Calculated properties

PdSi3P4 in #121, As_Si (site 1 of 2), 1-in-12 replacement by HSE -> computed largest energy gap near the Fermi level 0.621 eV, computed HOMO-LUMO energy gap ΔEHL 0.000 eV
magnesium lead tin sulfide MgPb3SnS5 in #8 by r²SCAN -> computed largest energy gap near the Fermi level 0.661 eV, computed HOMO-LUMO energy gap ΔEHL 0.661 eV
Ca4Sn3GeN8 in #166, Bi_Sn, 1-in-6 replacement by mBEEF -> computed largest energy gap near the Fermi level 0.930 eV, computed HOMO-LUMO energy gap ΔEHL 0.000 eV
copper selenophosphate in #121 by HSE -> computed largest energy gap near the Fermi level 1.276 eV, computed HOMO-LUMO energy gap ΔEHL 1.276 eV; vs experiment: Cu3PSe4 (Pmn21): band gap = 1.4 eV (powder, 295 K, diffuse reflectance)
barium calcium zinc telluride BaCaZnTe3 in #63, Ba_Ca^×, 36-site supercell by HSE -> computed largest energy gap near the Fermi level 2.054 eV, computed HOMO-LUMO energy gap ΔEHL 2.054 eV
MgZn5S5Se in #156, Zn_Mg^×, 48-site supercell by HISS -> computed largest energy gap near the Fermi level 3.155 eV, computed HOMO-LUMO energy gap ΔEHL 3.155 eV
AlBNP in #26 by GGA-PBEsol -> computed largest energy gap near the Fermi level 0.634 eV, computed HOMO-LUMO energy gap ΔEHL 0.634 eV
rhombohedral BiAlO3 in R3c by GGA-PBEsol -> computed largest energy gap near the Fermi level 2.814 eV, computed HOMO-LUMO energy gap ΔEHL 2.814 eV